Simulation summary

Calculations on Li2CrHO2 [P-3m1] with r2SCAN yield an energy of formation of -1.77 eV/atom. With r²SCAN+D4, we obtain for PH5Cl4 [Cc] a density of 1.74 g/cm³ and an energy above competing phases of 6 meV/atom. In the lab, Sr2FeTaO6 (P21/c) shows a volume of 12.57 Å³/atom (diffraction). Calculations on strontium iron tantalum oxide (Sr2FeTaO6) [P4/mmm] with r²SCAN+U yield a volume of 13.1 Å³/atom. Calculations on cadmium scandium indium sulfide (CdScInS4) [Imma] with r2SCAN yield a volume of 22.9 Å³/atom.